Within DFT (PBE), SnGe2Te3 in Cm (-3% equibiaxial strain in (100), other strain components zero) is found to have a nearest-neighbor distance averaged over all atoms of 2.865 Å, a shortest Te–neighbor distance in the first coordination shell of 2.816 Å and a longest Te–neighbour distance in the first coordination sphere of 3.462 Å.
A sheet of Bi was studied in r2SCAN meta-GGA, where its electron affinity equals 3.49 eV.
Within WC, wurtzite Si0.5Ge0.5 is found to have an atomic volume of 21.4 Å^3/atom.
CaIn2Si2 in P4mm (+1.5% uniaxial strain along [001]) was studied in PBE+D4, where its atomic volume equals 27.5 Å^3/atom.
Within DFT (PBE), B2AlP2As in P3m1 is found to have an a-axis lattice constant of 3.485 Å, a cell length c of 8.774 Å, a density of 3.338 g/cm³, a nearest-neighbor distance averaged over all atoms of 2.045 Å, a shortest P–neighbor distance in the first coordination shell of 1.960 Å and a longest P–neighbour distance in the first coordination sphere of 2.104 Å.
Within HSE06@PBE, ordered W0.75Mo0.25SSe in P3m1 is found to have a calculated bandgap energy of 1.12 eV.
NaMgP in P4/nmm was studied in HSE06 hybrid DFT, where its calculated bandgap energy equals 2.45 eV.
face-centered cubic palladium was studied in AM05, where its K0 equals 207 GPa. Experiment gives Pd (Fm-3m) a bulk modulus of 190 GPa (powder, X-ray diffraction in a diamond anvil cell to 80 GPa).